PET-OMat-S (machine-learned potential) gives monoclinic Pt6Pd2GeSi7 in Pm, No. 6 a volume of 15 Å³ per atom.

DFT-PBE predicts that tetragonal TiHfSr2O6 in P4/mmm, No. 123 (P = 9 GPa) has a volume of 13 Å³ per atom.

PET-OMat-S (machine-learned potential) predicts that rutile ZnF2 in P42/mnm has a volume of 12 Å³ per atom. When it is measured, the volume is 11.55 Å³/atom (diffraction).

SevenNet-0+D3(BJ) (machine-learned potential) gives CuSe2O5 in C2/c (remark: not the ground state) a volume of 13 Å³ per atom. In the lab, it shows a volume of 13.97 Å³/atom (292 K, diffraction).

PET-OMat-S (machine-learned potential) gives NbTaAl6 in C2/m (+1% biaxial strain in the (001) plane) a volume of 16 Å³ per atom.

DFT-r2SCAN gives orthorhombic W3CrC2N2 in Fmm2, No. 42 (-1.2% biaxial strain parallel to (001)) a volume of 10 Å³ per atom.

DFT-PBEsol gives monoclinic Nb2Ta2HfC5 in Cm, No. 8 (-0.8% biaxial strain parallel to (001)) a volume of 11 Å³ per atom.

PET-OMat-S (machine-learned potential) gives kotoite (Mg3B2O6) a volume of 10 Å³ per atom. In the lab, it shows a volume of 9.29 Å³/atom (diffraction).

PET-OMat-S (machine-learned potential) predicts that rhombohedral Zr2Mo3N5 in R-3m, No. 166 has a volume of 11 Å³ per atom.

PBE+D3 gives BiSbS3 in R3m a volume of 25 Å³ per atom.

DFT-PBE predicts that tetragonal Pd2CaAs2 in I4/mmm, No. 139 has a volume of 19 Å³ per atom.

DFT-PBEsol gives orthorhombic Mg3CdS2Se2 in Cmm2, No. 35 (-0.75% biaxial strain parallel to (001)) a volume of 25 Å³ per atom.

PET-OMat-S (machine-learned potential) gives Sc7AlN8 in R-3m a volume of 11 Å³ per atom.

MACE-MPA-0 (machine-learned potential) predicts that Ni2AsBr in P-4m2 (+1.2% uniaxial strain along [100]) has a volume of 19 Å³ per atom.

PET-OMat-S (machine-learned potential) predicts that Mn2CuAuIn8 in P422 (-1% uniaxial strain along [110]) has a volume of 21 Å³ per atom.

optB88-vdW predicts that 2H-MoTe2 in P6_3/mmc, No. 194 (+1.5% biaxial strain parallel to (0001)) has a volume of 27 Å³ per atom. When unstrained MoTe2 (P63/mmc) is measured, the volume is 24.96 Å³/atom (diffraction).

DFT-r2SCAN predicts that Ti2InN in P63/mmc (+1.5% uniaxial strain along [0001]) has a volume of 14 Å³ per atom.

PBE+U gives CrMn2PO7 in Cm a volume of 12 Å³ per atom.

GFN1-xTB (tight binding) gives bct Sn in I4/mmm a volume of 20 Å³ per atom. Measurements on it find a volume of 29.51 Å³/atom (diffraction).

DFT-PBE gives Sr2ZrTiO6 in P4/mmm a volume of 13 Å³ per atom.

SevenNet-l3i5 (machine-learned potential) gives trigonal AlGaCu2O4 in P-3m1, No. 164 (+1% biaxial strain parallel to (0001)) a volume of 11 Å³ per atom.

DFT-PBE predicts that tetragonal Al3Ni12Hf in P4/mmm, No. 123 has a volume of 12 Å³ per atom.

SevenNet-l3i5 (machine-learned potential) gives tetragonal SnZnLa2O6 in P4/mmm, No. 123 a volume of 13 Å³ per atom.

EAM (force field) gives orthorhombic Ag2Mo5 in Fmmm, No. 69 (-0.75% biaxial strain parallel to (001)) a volume of 16 Å³ per atom.